First-principles data

Zr2InAl [Cmmm, #65] by PBEsol+SOC => average DOS within approximately ±0.2 eV of the Fermi level 0.723 states/eV per atom, mean carrier speed at the Fermi energy 4.041 10⁵ m/s
Al2At3 [I41/amd, #141] by LDA (remark: doubtful: the k-mesh, or the interpolation on it, may be too coarse) => average DOS within approximately ±0.2 eV of the Fermi level 0.478 states/eV per atom
Hg5SeTe4 [I-4, #82] by r2SCAN+rVV10 => computed bandgap energy 0.00 eV
In4GaP4Sb [R3m] by SevenNet-l3i5 (machine-learned potential) => lowest zone-center optical phonon frequency (negative if imaginary) 31.49 cm^-1
Ru4HfSi3 [Im-3m, #229] by r²SCAN => isotropic shear modulus μ (Hill approximation) 125.8 GPa, aggregate Young's modulus Y (VRH) 325.7 GPa, highest Gamma-point phonon wavenumber of the calculated cell 299.6 cm^-1, enthalpy of mixing ΔH_mix from the Pm-3m end members RuSi and RuHf 10.56 meV atom⁻¹, Poisson's ratio νH in the Hill approximation 0.294, speed of sound (longitudinal, polycrystalline) 6.465 km/s
FrK2F3 [P-3m1, #164], +2.4% uniaxial strain parallel to [0001] by r²SCAN => atomic volume 22.2 Å3/atom
ZrIrCu [Cmcm, #63] by optB88-vdW (remark: without LO-TO splitting) => top zone-centre optical mode 230 cm^-1
Zr3Ga [Pmmn, #59] by HSE06 => average DOS within approximately ±0.2 eV of the Fermi level 0.580 states/eV per atom
BaHfN2 [I-42d, #122] by PBEsol => atomic volume 18.7 Å3/atom
CdZn3Te2S2 [Amm2, #38] by r2SCAN+D3(BJ) => atomic volume 24.9 Å3/atom
TiNbRu3Al [Amm2, #38] by PET-MAD-S 1.6 (machine-learned potential) (remark: without LO-TO splitting) => top zone-centre optical mode 309 cm^-1
Cd3Te2Se [Cmc21, #36] by WC (remark: doubtful: it includes the strain energy of another functional's geometry) => enthalpy of mixing ΔH_mix from the P63mc end members CdSe and CdTe 3.561 meV atom⁻¹
HfSn2GeO8 [Cmmm, #65] by r²SCAN => E_form -2.28 eV per atom
SrAcGaO4 [I4mm, #107] by MACE-MPA-0 (machine-learned potential) => atomic volume 14.2 Å3/atom
ScAgGa2 [P4/mmm, #123] by MACE-MPA-0 (machine-learned potential) (remark: without LO-TO splitting) => top zone-centre optical mode 213 cm^-1
RbIO3 [Pmn21] by HSE06 => computed smallest direct gap 3.352 eV, median energy of optical excitations 7.980 eV [measured: RbIO3 (R3m): optical gap = 4.0 eV (at an unstated temperature)]